rhombohedral Ni$_3$Ca (R$\bar{3}$m, rhombohedral)
functional: DFT (PBEsol)
mean atomic volume: 14 Å³ per atom

monoclinic LuFeO$_4$H$_2$ (Cc, monoclinic)
functional: r2SCAN+U
calculated smallest direct gap: 2.91 eV

norrishite (Mn$_2$LiKSi$_4$O$_{12}$)
functional: r2SCAN+U
crystal density: 3.24 g cm⁻³
E$_{hull}$ (compound itself excluded from the hull): -17 meV/atom
observed: density 3.25 g/cm³ (norrishite 1M, single crystal, measured specific gravity)

orthorhombic InK$_3$As$_2$ (Ibam, orthorhombic)
functional: r2SCAN meta-GGA
crystal density: 3.13 g cm⁻³
E$_{hull}$ (compound itself excluded from the hull): -25 meV/atom
crystal binding energy relative to isolated atoms: 2.39 eV per atom

FeCoIr (I4mm)
functional: DFT (PBE)
crystal density: 13.62 g cm⁻³
E$_{hull}$ (compound itself excluded from the hull): 84 meV/atom
crystal binding energy relative to isolated atoms: 5.74 eV per atom
DOS at E$_F$: 1.20 per eV per atom

orthorhombic Pd$_2$Mo (Immm, orthorhombic)
functional: r2SCAN meta-GGA
mean atomic volume: 15 Å³ per atom

orthorhombic Co$_2$Rb$_3$O$_5$ (Ama2, orthorhombic)
functional: r2SCAN+U
remark: the magnetic order is undecided
net magnetization: 0.1 μB per atom

cubic MnK$_2$F$_6$
functional: DFT (PBE)
net magnetization: 0.0 μB per atom

Rb2Ni3As4 (Fmmm)
functional: r2SCAN+rVV10
formation energy: -0.3 eV per atom

tetragonal HfZnAg$_2$Te$_4$ (P$\bar{4}$2m, tetragonal)
functional: HSE06 under pressure (with r2SCAN's cells and pressures)
volume deformation potential a$_V$ of the HSE06 gap: 1.26 eV
volume deformation potential a$_V$ of the smallest direct HSE06 gap: 0.40 eV

tetragonal ThO$_2$ (P4/nmm, tetragonal)
functional: DFT (PBE)
formation energy: -3.6 eV per atom
observed: ThO2 (Fm-3m): formation enthalpy -1227 kJ/mol (298.15 K, quoted from Huber et al.)

orthorhombic NiUSi (Pnma, orthorhombic), compare: mixture
functional: RPBE against the same mixture
RPBE formation energy with respect to the mixture of competing phases: 36 meV/atom